Li₂CuO₂ (Imm2, orthorhombic) by DFT (LDA) (remark: doubtful) -> net magnetization 0.20 μB per atom; vs experiment: Li2CuO2 (Immm): saturation moment per atom 0.198 μB (single crystal, in a saturating field, 1.45 K, pulsed-field magnetization to 60 T)
CaMn₂PAs (P3m1, trigonal), pressure: 8 GPa by DFT-PBE -> net magnetization 0.00 μB per atom
RhCoPt₂ (C2/m, monoclinic), +2% strain applied along the [001] axis by DFT-PBE -> net magnetization 0.81 μB per atom
H12CrP4Cl2I (C2/m) by DFT-PBEsol -> net magnetization 0.15 μB per atom
MoTiV2O8 (Cm) by DFT-PBE -> net magnetization 0.31 μB per atom
V₂FeNiS₂ (Pm, monoclinic) by DFT-PBEsol -> net magnetization 0.16 μB per atom
La₂MnAuAl₆ (P4mm, tetragonal) by DFT-PBE -> net magnetization 0.36 μB per atom
TiCrB3 (Cmcm), on the lattice of TiMoB3 by DFT-PBEsol -> net magnetization 0.23 μB per atom